{"formula": "ZrSiGe2", "sg": "Amm2", "xc": "LDA", "V/N [A^3/atom]": 19.9}
{"formula": "CsGeI3", "sg": "Pm-3m", "case": "on the lattice of CsSnI3", "xc": "PBE", "Hill shear modulus [GPa]": 6.72, "Young's modulus E in the Hill approximation [GPa]": 15.91, "elastic modulus C11 [GPa]": 18.38, "elastic modulus C12 [GPa]": 3.40, "elastic modulus C44 [GPa]": 6.25}
{"formula": "ordered Si0.125Ge0.875", "sg": "Pmm2", "case": "(100) in-plane biaxial strain of +2%", "xc": "PBE", "V/N [A^3/atom]": 24.2}
{"formula": "wurtzite cadmium selenide", "xc": "r²SCAN", "Hill shear modulus [GPa]": 14.79, "Young's modulus E in the Hill approximation [GPa]": 40.53, "elastic modulus C11 [GPa]": 72.86, "elastic modulus C12 [GPa]": 44.90, "elastic modulus C13 [GPa]": 38.03, "experiment": "shear modulus = 15.3 GPa, Young's modulus = 42 GPa, C11 = 74.1 GPa, C12 = 45.2 GPa (hexagonal, point group 6mm, single crystal), C13 = 39.3 GPa (hexagonal, point group 6mm, single crystal)"}